How well do first-principles methods describe C7H6ClNO5 (P21)?

Volume: calculated: r2SCAN+rVV10 9.78 Å³/atom | experiment: 10.40 Å³/atom (120 K, diffraction)